Computed values

Q: What does MEAM (force field) give for Fe3CoMnNi [P4mm] (+0.8% biaxial strain in the (001) plane)?
A: The E(ε) − E(0) is 0.636 meV atom⁻¹ and the average in-plane normal stress (+ tensile, − compressive) is 1.093 GPa.

Q: What does HSE06+D3 give for COS (carbonyl sulfide) [R3m, No. 160] (P = 1 GPa) (remark: without LO-TO splitting)?
A: The top zone-centre optical mode is 2098 cm-1.
In experiments on COS (R3m), the highest zone-centre phonon is 2004 cm⁻¹ (film, 65 K, infrared transmission at normal incidence).

Task: estimate the HSE result for NbLi7 [Fm-3m, No. 225] (remark: doubtful: a missing or small moment may come from starting with too little spin, or none).
Answer: mean density of states in a window of roughly ±0.2 eV centred on EF 1.193 states/eV per atom

Task: estimate the HSE result for Al5Sb3Se3 [Pmm2, No. 25] (uniaxial strain ∥ [010]: +2.4%).
Answer: longest Se–X distance (X = first-shell neighbor) 2.513 angstrom and average lateral strain -0.513 %

Task: estimate the vdW-DF3-opt1 result for ZrGe [Pnma].
Answer: mean density of states in a window of roughly ±0.2 eV centred on EF 0.260 states/eV per atom

Q: What does PET-OMat-S (machine-learned potential) give for NbRu5Al4 [P4/mmm, No. 123]?
A: The bulk modulus K is 200 GPa.

Task: estimate the HSE result for Nb8Pt [Fmmm, No. 69].
Answer: volume 17 Å3/atom

Task: estimate the PET-OMat-S (machine-learned potential) result for BiTe2 [C2/m, No. 12].
Answer: formation energy per atom -0.1 eV per atom

Task: estimate the GFN1-xTB (tight binding) result for AlB3As4 [R3m, No. 160].
Answer: mean density of states in a window of roughly ±0.2 eV centred on EF 0.045 states/eV per atom

Task: estimate the r²SCAN result for ErPdAs [F-43m].
Answer: formation energy per atom -1.3 eV per atom

Q: What does HSE give for beta-molybdenum disilicide (uniaxial strain ∥ [0001]: -3%)?
A: The calculated direct band gap is 0.997 eV, the E(ε) − E(0) is 15.91 meV atom⁻¹ and the stress along the uniaxial loading direction (positive for tension) is -13.25 GPa.

Q: What does LDA give for Ca2PdAu3In2 [P3m1, No. 156]?
A: The volume is 21 Å3/atom.